r2SCAN+rVV10 predicts that ordered HgTe$_{0.5}$Se$_{0.5}$ (#122) has a Hg 5d PDOS at E$_F$ (states/eV/Hg atom) of 0.001, a Te 5s PDOS at E$_F$ (states/eV/Te atom) of 0.00, a Te 5p PDOS at E$_F$ (states/eV/Te atom) of 0.011 and a Se 4p PDOS at E$_F$ (states/eV/Se atom) of 0.009.
DFT-r2SCAN gives Sc2FeRh5B2 (P4/mbm) a volume per atom of 13.1 A^3/atom. Experimentally, it has a volume of 13.13 Å³/atom (diffraction).
DFT-r2SCAN gives Fe$_2$AuAl (#99) a net μ$_{spin}$ (SOC) of 5.24 μB per formula unit.
DFT-r2SCAN gives Hf2SnF11 (Ibam) a CBM effective mass of 9.30 m_0.